First-principles data

| crystal | space group | case | functional | remark | result | measured |
|---|---|---|---|---|---|---|
| orthorhombic TaNa3S2Se2 | Fmm2 | - | PET-OMAD-S (machine-learned potential) | without LO-TO splitting | highest phonon wavenumber at q = 0 (without LO–TO splitting) 426 cm^-1 | - |
| hexagonal Ni3Co2Ti3 | P-62m | - | LDA | - | electronic DOS in a window of about ±0.2 eV centered on the Fermi energy 0.880 states/eV per atom | - |
| monoclinic Al3GaAs2PSb | Pm | +1% isotropic strain within the (001) plane | M11 | - | calculated E_gap 4.96 eV | - |
| white tin (elemental tin) | - | uniaxial strain ε = +0.5% along [100] | GFN1-xTB (tight binding) | doubtful: this method may have relaxed the cell to another structure than the given one | volume 21.6 Å³/atom | unstrained Sn (I41/amd): volume = 27.05 Å³/atom (diffraction) |
| TiTaCu | P4/nmm | - | r2SCAN | - | volume 15.5 Å³/atom | - |
| monoclinic TeSe2 | C2 | uniaxial strain ε = -1.6% along [010] | optB86b-vdW | doubtful: it relaxed to a cell whose proportions differ from the given one's by over 8% | min. optical phonon freq. at Γ (imag. as negative) 89.01 cm^-1 | - |
| YAu2Si2 | I4/mmm | - | HSE06 | - | min. optical phonon freq. at Γ (imag. as negative) 49.98 cm^-1 | - |
| Heusler SnCo2Ti | Fm-3m | - | MACE-MPA-0 (machine-learned potential) | - | ΔHf -0.36 eV/atom | formation enthalpy = -154 kJ/mol (powder, 298 K, high-temperature direct synthesis calorimetry) |